MACE-MPA-0 (machine-learned potential) gives I substituting for Se (site 4 of 6) in TeSe3O in P1 (1 in 18) a substitution energy of -0.49 eV.

HSE06 gives Nb$_{3}$WMo$_{4}$ in P4/mmm a bulk modulus of 253 GPa.

PBEsol gives Sc$_{4}$NiCu$_{3}$ in P4/mmm a lowest optical phonon at the zone centre (negative if imaginary) of 75.39 cm⁻¹.

LDA gives a sheet of Cu2Bi2O2SSe in P4mm (1 layer) (remark: doubtful) a work function of 5.86 eV.

SOGGA gives P at the N position (P$_{N}$) in La$_{2}$ZnN$_{2}$ in I4/mmm (1 out of 10) (remark: doubtful: it includes the strain energy of another functional's geometry) a substitution energy of 0.97 eV.

r2SCAN+SOC gives Sn at the Zr position (Sn$_{Zr}$) (next to 2 C and 4 N) in HfZrCN in P4mm (1 out of 12) (remark: doubtful: it includes the strain energy of another functional's geometry) a substitution energy of 6.18 eV.

HISS predicts that a (10$\bar{1}$1)-oriented surface of Ni$_{3}$Ge$_{2}$ in R$\bar{3}$m (8.3 Å thick film) (remark: doubtful: it includes the strain energy of another functional's geometry) has a surface energy of 1.61 J/m².

As measured, undoped BaZr0.5Sn0.5O3 (alloy, Pm-3m) has a band gap of 4.2 eV (UV-vis diffuse reflectance at room temperature). HSE06 gives Se at the O position (Se$_{O}$) in Ba$_{2}$ZrSnO$_{6}$ in Fm$\bar{3}$m (1 out of 24) a calculated widest gap near the Fermi level of 4.744 eV and a calculated gap between filled and empty levels of 4.744 eV.

MS-PBEl predicts that ZrNb$_{4}$TaGe$_{4}$ in P4/m (remark: doubtful: it includes the strain energy of another functional's geometry) has a formation energy of -0.55 eV per atom.

PET-OMat-S (machine-learned potential) predicts that Mg₆STeSe₄ in C2/m has a shear modulus (Hill average) of 39.14 GPa, a Young's modulus (Hill average) of 95.78 GPa, a highest zone-centre vibration of the computed cell of 318.8 cm⁻¹, an energy of mixing from Mg6SSe5 and Mg6STe5 in the C2/m structure of 14.71 meV/atom, a Poisson's ratio (Hill average) of 0.224 and a longitudinal speed of sound in a polycrystal of 5.224 km/s.

r2SCAN predicts that a (10$\bar{1}$1)-oriented slab of LaCu$_{2}$P$_{2}$ (ca. 12 Å thick, in the ordered crystal's own setting, outermost La sites occupied by Zr) has a work function of 4.94 eV.

HSE06 gives a (11$\bar{2}$0)-oriented surface of RbCaCO$_{3}$F in P$\bar{6}$m2 (12.8 Å thick film) a mean distance to the nearest neighbour of 1.792 Å, a distance between the film's outermost nuclei of 12.31 Å and a shortest distance between two atoms of 1.257 Å.

optB88-vdW gives a (10$\bar{1}$0)-oriented surface of LaIrSb in P$\bar{6}$2m (12.9 Å thick film) a density of states within about 0.2 eV of the Fermi level of 0.470 states/eV per atom.

HSE12s predicts that Ta at the Nb position (Ta$_{Nb}$) in Hf$_{2}$NbS$_{3}$Te$_{3}$ in P3m1 (1 out of 4) has a density of states within about 0.4 eV of the Fermi level of 0.327 states/eV per atom.

LDA predicts that a (110)-oriented surface of TiVMoCo in F$\bar{4}$3m (4.2 Å thick film) has a work function of 4.58 eV.

optB88-vdW predicts that the (100) surface of Mg5In2Ga in I4/mmm (4.5 Å film) (remark: doubtful: it includes the strain energy of another functional's geometry) has a surface energy of 0.69 J/m².

OFR2 gives Au substituting for W in hexagonal WC in P-6m2 (1 in 18) (remark: doubtful: it includes the strain energy of another functional's geometry) a substitution energy of 5.53 eV.

HSE06 gives PbSn$_{4}$S$_{5}$ in I4 a calculated widest gap near the Fermi level of 0.580 eV and a calculated gap between filled and empty levels of 0.580 eV.

HSE06 gives the (100) surface of CoIn5 in I4/mcm (6.9 Å film) (remark: doubtful: it includes the strain energy of another functional's geometry) a surface energy of 0.55 J/m².

HSEsol gives HgZn$_{4}$Te$_{5}$ in I$\bar{4}$m2 a calculated smallest direct gap of 1.432 eV.

optB86b-vdW predicts that Mg6W3O14N in P1 (far pair) has a net spin moment of the cell of 2 μB and a largest spin moment on one atom of 0.507 μB.

r2SCAN+D3(BJ) gives a neutral Hf vacancy in HfSn2S6 in P-3m1 (36-atom cell) a mean outward shift of the defect site's first shell of neighbours of -0.017 Å and a largest shift of a host atom of 0.078 Å.

HSE06 gives C at the N position (C$_{N}$) (site 2 of 4) in YSc$_{6}$N$_{7}$ in Immm (x_C = 7.14%) a calculated gap between filled and empty levels of 0.000 eV.

HSE06 gives a (100)-oriented surface of Sr$_{4}$BiTe$_{2}$Br in I4/mmm (6.6 Å thick film) an electron affinity of 2.16 eV.

CHGNet 0.3.0 (machine-learned potential) gives a (001)-oriented surface of CuCo$_{2}$As$_{2}$O$_{8}$ in P$\bar{1}$ (18.7 Å thick film) a surface energy of 0.20 J/m².

HSE06 gives PdAu$_{3}$In in Cmcm a density of states within about 0.2 eV of the Fermi level of 0.260 states/eV per atom.

PBEsol+SOC gives Hf at the Al position (Hf$_{Al}$) in B2 cobalt monoaluminide (x_Hf = 12.5%) a density of states within about 0.4 eV of the Fermi level of 0.551 states/eV per atom, a largest spin moment on one atom of 0.153 μB and a largest orbital moment on one atom, in size of 0.005 μB.

r2SCAN predicts that a (11$\bar{2}$0)-oriented surface of BeZn$_{2}$Te$_{3}$ in P3m1 (4.2 Å thick film) has an ionization potential of 5.75 eV.

rev-vdW-DF2 predicts that the neutral Si self-interstitial (Si$_{i}$) in GeSi$_{7}$ in Pmn2$_{1}$ (32-atom host supercell, Si-rich regime) (remark: doubtful: it includes the strain energy of another functional's geometry) has a formation energy of 3.67 eV.

PET-OMat-S (machine-learned potential) predicts that Cs$_{2}$PtI$_{2}$Br$_{2}$ in Pmm2 has a bulk modulus of 7 GPa.

HISS predicts that Hf$_{3}$ZrC$_{2}$N$_{2}$ in R3m has a calculated band gap of 0.00 eV.

SevenNet-l3i5 (machine-learned potential) gives a neutral Pd vacancy in Zr2Nb2Pd in I4/mmm (25-atom cell, from the pure elements) a formation energy of 2.57 eV.